- wurtzite cadmium monosulfide [P6<sub>3</sub>mc], +6.75% shear strain between [11-20] and [0001]: DFT-LDA (remark: without LO-TO splitting) maximum zone-center phonon frequency (no LO-TO splitting) 306 cm⁻¹ [observed: CdS (F-43m): highest zone-centre phonon 246 cm⁻¹ (film, 4.1 nm, 100 K, in situ resonant Raman)]